ScTi4Ir5 [P4/mmm], (110) surface, 8.3 Å film | optPBE-vdW (remark: doubtful) | density of states N(E) averaged over approximately EF ± 0.2 eV 0.737 states/eV per atom
U4ReOsAl6 [P-3m1], (10-10) surface, 4.5 Å film | SevenNet-l3i5 (machine-learned potential) | γ_surf 1.34 J m-2
ordered Cd₀.₂Mg₀.₄Zn₀.₄O [C2, No. 5] | MACE-MPA-0 (machine-learned potential) | average volume per atom 13.1 Å^3/atom
Pd₂Ni(001) surface [Immm, No. 71], 12.2 Å film | r2SCAN | density of states N(E) averaged over approximately EF ± 0.2 eV 1.079 states/eV per atom | spin polarisation of the electronic states near the Fermi level -76.54 % | highest spin magnetic moment among all atomic sites 1.117 Bohr magnetons
ordered TaPtSi₀.₅Ge₀.₅ [Pm, No. 6] | HSE06 | polycrystalline shear wave velocity 2.446 km s⁻¹ | Debye temperature from elastic constants 325.5 K
Ti₇Co₆ [R-3m, No. 166] | MEAM (force field) (remark: without LO-TO splitting) | highest-frequency Γ mode without LO–TO splitting 385 cm-1
Ba2LuIrO6 [Fm-3m], neutral Lu-on-Ba antisite, 30-atom cell | HSE06 | total magnetic moment per cell 5 Bohr magnetons | highest spin magnetic moment among all atomic sites 0.995 Bohr magnetons
Fe₃Co [I4/mmm, No. 139] | r2SCAN | density of states N(E) averaged over approximately EF ± 0.4 eV 0.451 states/eV per atom | spin polarisation of the electronic states near the Fermi level -43.13 % | highest spin magnetic moment among all atomic sites 2.880 Bohr magnetons
chalcopyrite ZnSnAs₂ | PBEsol | a-axis lattice constant 5.837 Å | unit-cell edge length c 11.76 Å [measured: a = 5.851, c = 11.703 Å (experimental value quoted from earlier work)]
Mg₂Ni₃In [P6₃/mmc, No. 194], neutral V_In defect, 36-atom cell | r2SCAN+rVV10 | density of states N(E) averaged over approximately EF ± 0.4 eV 0.756 states/eV per atom
Cs₂RbInI₄ [P2/m, No. 10], S_I defect (next to 3 Cs, 1 In and 2 Rb), 1 in 16 | r2SCAN+rVV10 (remark: doubtful: it includes the strain energy of another functional's geometry) | substitution energy 1.67 eV
rhombohedral BiFeO₃, Zn_Bi defect, 1 in 6 | HSE06 (remark: doubtful: it includes the strain energy of another functional's geometry) | substitution energy 1.51 eV
NaTl₃Br₄ [Cmmm, No. 65], Te_Br defect (next to 2 Na and 4 Tl), 12.5% Te | DSH | calculated HOMO-LUMO gap 0.000 eV
V₅Mo₂(100) surface [C2/m, No. 12], 4.5 Å film | r2SCAN | γ_surf 3.08 J m-2
TaRh [P4/nmm, No. 129], neutral Oᵢ defect, 32-atom cell, Rh-rich | HSE06 (remark: doubtful: it includes the strain energy of another functional's geometry) | E_f -2.26 eV
ordered W₀.₇₅Mo₀.₂₅S₁.₅Se₀.₅ [P-6m2, No. 187] | r2SCAN | calculated HOMO-LUMO gap 0.166 eV
Sc6PtSn2 [P31m], neutral Pt interstitial, 27-atom cell, from the pure elements | r2SCAN+SOC (remark: doubtful: it includes the strain energy of another functional's geometry) | E_f -0.74 eV
HgS [Pnma, No. 62] | r2SCAN+D3(BJ) (remark: doubtful) | formation energy -0.24 eV per atom [measured: HgS (phase not stated): formation enthalpy -58.16 kJ/mol (298 K)]
ordered Ba₀.₂₅Sr₀.₇₅ZrO₃ [Pm, No. 6], neutral V_O defect (site 1 of 8), 40-atom cell | r2SCAN | mean outward displacement of first-shell atoms from the defect site 0.022 Å | max. displacement of host atoms 0.060 Å
AgGaP₂Se₆ [C2, No. 5] | MACE-MPA-0+D3(BJ) (machine-learned potential) | GH 16.74 GPa | Hill Young's modulus EH 43.56 GPa | highest zone-center phonon frequency of the computed cell 456.4 cm-1 | Poisson's ratio (Hill) 0.301
Al4PAsSb2 [P3m1], neutral P vacancy, 32-atom cell | LDA (remark: doubtful) | total magnetic moment per cell 0.317 Bohr magnetons | highest spin magnetic moment among all atomic sites 0.025 Bohr magnetons
BaAu5 [P6/mmm] | r2SCAN | density of states N(E) averaged over approximately EF ± 0.2 eV 0.354 states/eV per atom
MgTaPt₂, thin film exposing the (110) face, about 12 Å thick, with Cd for the outermost Mg | PBEsol | mean nearest-neighbor separation 2.747 Å | z_max − z_min of the atomic positions 10.91 Å | nearest-neighbor distance between a substituted site and the rest of the film 2.907 Å
TlCoF6 [R-3], Ge substituting for Tl, 1 in 4 | r2SCAN | a-axis lattice constant 5.069 Å | unit-cell edge length c 14.14 Å | average distance from the impurity site to the 6 nearest atoms 1.817 Å | change in cell volume per atom -2.346 %
ordered Sn₀.₀₆₂₅Si₀.₄₃₇₅Ge₀.₅ [P-42m, No. 111], neutral Ge_Si defect (site 4 of 4), 32-atom cell, from the pure elements | PET-OMat-S (machine-learned potential) | E_f -0.01 eV
chalcostibite CuSbS2 [Pnma], W substituting for Cu, 1 in 8 | PBEsol | substitution energy 2.05 eV
Y₂Co₃AlGe₄ [P-4m2, No. 115], neutral Ge_Co defect (5-fold site), 30-atom cell, from the pure elements | PBEsol | E_f 0.69 eV
Zr2VFe3 [P63/mmc] | PBEsol | average volume per atom 14.1 Å^3/atom
YAuCuIn [F-43m] | PET-MAD-S 1.6 (machine-learned potential) | average volume per atom 19.7 Å^3/atom
KRuTeO₆ [P312, No. 149], neutral Kᵢ defect, 27-atom cell, from the pure elements | PBEsol (remark: not the ground state) | E_f -2.84 eV
AgCu₉(110) surface [P4/mmm, No. 123], 5.5 Å film | r2SCAN+D3(BJ)-ATM (remark: doubtful) | density of states N(E) averaged over approximately EF ± 0.2 eV 0.294 states/eV per atom
TiAl [I41/amd], neutral Ti-on-Al antisite, 36-atom cell | r2SCAN | density of states N(E) averaged over approximately EF ± 0.4 eV 0.681 states/eV per atom